{"formula": "cubic dilithium peroxide (LiO)", "sg": "No. 225", "case": "NM calculation", "xc": "PBE", "ΔHf [eV per atom]": -0.92, "observed": "Li2O2 (P63/mmc): formation enthalpy -634.3 kJ/mol (298.15 K)"}
{"formula": "monoclinic MgRh3Te6", "sg": "No. 7", "xc": "r2SCAN", "ΔHf [eV per atom]": -0.45}
{"formula": "sodium-doped SnS with a dopant concentration of 10^15.6 cm⁻³, annealed at 250 °C after growth at 300 °C, an anion share of 1 and a hydrogen partial pressure of 10^0 bar", "xc": "VASP (PBEsol with hybrid band edges)", "remark": "hydrogen from H2 or its compound with the anion, whichever gives it the lower chemical potential", "log10 of the hole concentration in cm⁻³": 18.29, "acceptor level measured from the valence-band edge [eV]": 0.00140, "log10 of the solid solubility limit in atoms/cm³": 19.70, "solute supersaturation Δμ [eV]": -0.646}
{"formula": "monoclinic CsTaNbS4(010) slab", "sg": "No. 6", "xc": "r2SCAN", "surface energy per unit area [J m⁻²]": 0.32}
{"formula": "fluorite CdF2", "sg": "Fm-3m", "xc": "r2SCAN", "calculated band gap [eV]": 3.79, "observed": "band gap 7.8 eV (an indirect gap, at an unstated temperature)"}
{"formula": "hole in zircon-type HfSiO4 under strains of −1% and +1%", "xc": "Our DFT code (PBEsol with a tuned U)", "energy lowering from the delocalized to the self-trapped state [eV]": 0.341, "hopping barrier height [eV]": 0.403}
{"formula": "4H-SiC co-doped with Al (10^18.8 cm⁻³) and Ge (10^19.8 cm⁻³) and grown at 2200 °C with an anion share of 1", "xc": "VASP (PBEsol with hybrid band edges)", "log10 of the hole concentration in cm⁻³": 16.59, "acceptor level measured from the valence-band edge [eV]": 0.354, "solute supersaturation Δμ [eV]": -0.493}
{"formula": "orthorhombic aluminium oxybromide (AlOBr)", "sg": "No. 59", "xc": "HSE06+D3", "magnetic moment per atom [μB per atom]": 0.00}
{"formula": "NH-bridged silicon dimer with H3C (left) and H (right) terminations at +2% strain", "xc": "PBE", "destabilisation due to strain and steric congestion [eV per dimer]": 0.23, "ionisation energy [eV]": 3.53}
{"formula": "rhombohedral La2GeCl2", "sg": "No. 166", "xc": "r2SCAN+rVV10", "ΔHf [eV per atom]": -2.00}
{"formula": "tetragonal RbAlGe", "sg": "No. 129", "xc": "r2SCAN", "magnetic moment per atom [μB per atom]": 0.00}
{"formula": "orthorhombic Ba2ZnF6", "sg": "No. 64", "xc": "PBEsol", "mean atomic volume [Å^3/atom]": 14.8}